monoclinic Na3O6Sr2U (space group C2/m)
functional: HSE06
largest unsigned sphere-projected magnetic moment among uranium sites: 0.88 Bohr magnetons

monoclinic Cl8K2SrU (space group P2/m)
functional: HSE06
largest unsigned sphere-projected magnetic moment among uranium sites: 1.85 Bohr magnetons

monoclinic Ag2Ir3O8 (space group C2/m)
functional: HSE06
largest unsigned sphere-projected magnetic moment among iridium sites: 0.74 Bohr magnetons
largest unsigned sphere-projected magnetic moment among oxygen sites: 0.28 Bohr magnetons

monoclinic CaLa7Mn8O24 (space group Pm)
functional: HSE06
largest unsigned sphere-projected magnetic moment among manganese sites: 3.45 Bohr magnetons

tetragonal CaCoCmO4 (space group I4mm)
functional: HSE06
largest absolute value of the integrated magnetization in a Cm atomic sphere: 6.35 Bohr magnetons

triclinic CrMnO24P6Ti3 (space group P1)
functional: HSE06
largest unsigned sphere-projected magnetic moment among manganese sites: 4.34 Bohr magnetons
largest unsigned sphere-projected magnetic moment among chromium sites: 1.71 Bohr magnetons

SrFe4P12 (space group Im-3)
functional: HSE06
largest unsigned sphere-projected magnetic moment among iron sites: 0.66 Bohr magnetons

TlBa2YCu2O7 (space group P4/mmm)
functional: HSE06
largest unsigned sphere-projected magnetic moment among copper sites: 0.66 Bohr magnetons
lab value: ordered moment 0.52 μB (powder, for Cu, neutron diffraction)